Simulation summary

## Pt₃Er₅ [P6₃/mcm, #193]
r2SCAN results
colour CIELAB (L*): 80
colour CIELAB (a*): 1
colour CIELAB (b*): 3
colour CIELAB (C*): 3

## Ag₃Pd₂Sr [P6/mmm, #191]
r2SCAN results
states at the Fermi level per eV per atom of its element (Sr 4d): 0.28
states at the Fermi level per eV per atom of its element (Pd 4d): 0.16
states at the Fermi level per eV per atom of its element (Ag 4d): 0.042

## Fr2PaF6 [P-3m1]
r2SCAN results
nearest neighbours (Pa–F): 2.20 Å
nearest neighbours (Fr–F): 3.13 Å

## MnMoY₂Si₂C [Cm, #8]
r2SCAN results
mean Bader charge (Y): 1.71 e
mean Bader charge (Mo): 0.26 e
mean Bader charge (Mn): 0.31 e
mean Bader charge (Si): -1.14 e
mean Bader charge (C): -1.72 e

## InLa₂Sb [Cmcm, #63]
r2SCAN+rVV10 results
energy of formation: -1.05 eV/atom

## RhLa₃Ge₂ [Pnma, #62]
r2SCAN results
nearest neighbours (Rh–Ge): 2.68 Å
nearest neighbours (La–Rh): 2.87 Å
nearest neighbours (La–Ge): 3.08 Å

## Cs2ScU3O12 [R-3m]
r2SCAN results
reflectance (450 nm): 17 %
reflectance (550 nm): 13 %
reflectance (633 nm): 12 %
reflectance (650 nm): 12 %

## Nb2CoRu5B2 [P4/mbm]
r2SCAN results
mean Bader basin volume (Nb): 12.6 Å³
mean Bader basin volume (Co): 10.8 Å³
mean Bader basin volume (Ru): 15.2 Å³
mean Bader basin volume (B): 7.1 Å³

## Au₃Ag₂Cu₃ [Immm, #71]
r2SCAN results
elastic constant (C44): 33.0 GPa
elastic constant (C55): 61.0 GPa
elastic constant (C66): 66.2 GPa

## MAB phase manganese aluminum boride
r2SCAN results
reflectance (450 nm): 43 %
reflectance (550 nm): 44 %
reflectance (633 nm): 47 %
reflectance (650 nm): 47 %

## AuRh₂Mg₃ [P4/mmm, #123]
r2SCAN results
remark: metallic, and in good metals electrons carry most of the heat
bulk over shear modulus: 2.01
longitudinal sound speed: 4.78 km/s
transverse sound speed: 2.61 km/s
mean sound speed: 2.91 km/s
Debye temperature: 348 K
minimum lattice thermal conductivity: 0.89 W/(m K)

## CsRb3In2Br6 [C2/m]
r2SCAN+rVV10 results
mean Bader charge (Cs): 0.82 e
mean Bader charge (Rb): 0.84 e
mean Bader charge (In): 0.72 e
mean Bader charge (Br): -0.80 e

## BiCsP₂S₆ [P2₁, #4]
r2SCAN+rVV10 results
calculated least direct gap slope with log volume: 0.53 eV
hydrostatic bulk modulus: 18.5 GPa

## CdTm₂Ge₂ [P4/mbm, #127]
r2SCAN results
shear modulus: 54.7 GPa
Young's modulus: 135 GPa
Poisson ratio: 0.24
density: 9.27 g/cm³
hydrostatic bulk modulus: 85.1 GPa
universal anisotropy index: 0.60

## Rh₄ZrMg₂Ge [P4/mmm, #123]
r2SCAN results
unscreened plasma energy of free electrons: 3.37 eV
least unscreened plasma energy over polarisations: 3.26 eV
lowest plasmon: 16.20 eV
sunlight absorbed by an opaque piece: 47 %
daylight through a 10 nm film: 21 %
width of hyperbolic range: 0.00 eV

## PrKO₂ [R3̄m, #166]
r2SCAN shifted to the HSE06 gap results
refractive index at long wavelengths: 1.85
electronic permittivity: 3.41
refractive index at 589 nm: 1.88
birefringence at long wavelengths: 0.095
birefringence at 589 nm: 0.103
Abbe number: 35

## Cu₃VSe₄ (copper vanadium selenide) [P4̄3m, #215]
r2SCAN results
electrons per atom (filled shells, Cu 3d): 9.7
band centre from the valence band top (filled shells, Cu 3d): -2.52 eV
electrons per atom (filled shells, V 3d): 3.9
band centre from the valence band top (filled shells, V 3d): -2.54 eV
electrons per atom (filled shells, Se 4p): 4.6
band centre from the valence band top (filled shells, Se 4p): -3.48 eV

## Cu₂Hf₂Mg [P4/mbm, #127]
r2SCAN results
plasma frequency: 3.19 eV
rms Fermi velocity: 3.14 ×10⁵ m/s
resistivity times mean free path: 16.0 ×10⁻¹⁶ Ω m²
lowest plasma frequency: 2.40 eV
highest plasma frequency: 4.35 eV
resistivity times mean free path along best axis: 9.18 ×10⁻¹⁶ Ω m²

## C26H46Si2 [P-1]
r2SCAN+rVV10 results
electron mass (at 19° from [1−11]): 2.6 m_e
electron mass (at 12° from [011]): 9.2 m_e
electron mass (at 22° from the normal to the bc plane): 12 m_e

## CaSO₄·2H₂O gypsum
r2SCAN+rVV10 results
volume: 10.0 Å³/atom
measured: volume 10.18 Å³/atom (4 K, diffraction)

## BiLa₃O₆ [R3̄, #148]
HSE06 results
calculated band gap: 3.87 eV

## In₁₂AgLa₃ [P4/mmm, #123]
r2SCAN results
plasma frequency: 4.32 eV
rms Fermi velocity: 6.70 ×10⁵ m/s
resistivity times mean free path: 19.1 ×10⁻¹⁶ Ω m²
lowest plasma frequency: 3.39 eV
highest plasma frequency: 4.72 eV
resistivity times mean free path along best axis: 16.5 ×10⁻¹⁶ Ω m²

## Pt₃Ru₂V₃ [Immm, #71]
r2SCAN results
log moment slope with log volume: 3.89
hydrostatic bulk modulus: 232 GPa

## RuLuO₄ [P2₁/c, #14]
r2SCAN results
remark: elastically unstable
density: 8.11 g/cm³

## LaScZn [P4/nmm]
r2SCAN results
colour CIELAB (L*): 81
colour CIELAB (a*): -2
colour CIELAB (b*): 0.00
colour CIELAB (C*): 2

## FePbTlF₆ [P3, #143]
HSE06 results
calculated least direct gap: 3.84 eV
calculated band gap with spin-orbit coupling: 3.75 eV

## C₁₂H₂₄Br₂FeN₂₄O₆ [P1̄, #2]
r2SCAN+rVV10 shifted to the HSE06 gap results
refractive index at 589 nm (at 19° from a): 1.60
refractive index at 589 nm (at 3° from b): 1.89
refractive index at 589 nm (at 36° from c): 2.25

## NaNbO3 [Pna21]
r2SCAN shifted to the HSE06 gap results
onset of direct absorption at 1 per μm: 4.26 eV
calculated onset above band gap: 0.38 eV
onset of direct absorption at 10 per μm: 4.54 eV
direct absorption at 589 nm: 0.00 per μm
efficiency of an ideal solar cell 0.5 μm thick by direct absorption: 0.0 %

## SnSbF₅ [Cc, #9]
r2SCAN results
nearest neighbours (Sb–F): 1.91 Å
nearest neighbours (Sn–F): 2.12 Å

## FeMn₃ [Cmmm, #65]
r2SCAN results
resistivity times mean free path along worst axis: 28.7 ×10⁻¹⁶ Ω m²

## Sc₄SbAs₂Se [P2/m, #10]
r2SCAN results
colour CIELAB (L*): 67
colour CIELAB (a*): 1
colour CIELAB (b*): -2
colour CIELAB (C*): 2

## hcp xenon [P6₃/mmc, #194]
r2SCAN shifted to the HSE06 gap + SOC results
onset of direct absorption at 1 per μm: 6.97 eV
calculated onset above band gap: 0.01 eV
onset of direct absorption at 10 per μm: 8.11 eV
direct absorption at 589 nm: 0.00 per μm
efficiency of an ideal solar cell 0.5 μm thick by direct absorption: 0.0 %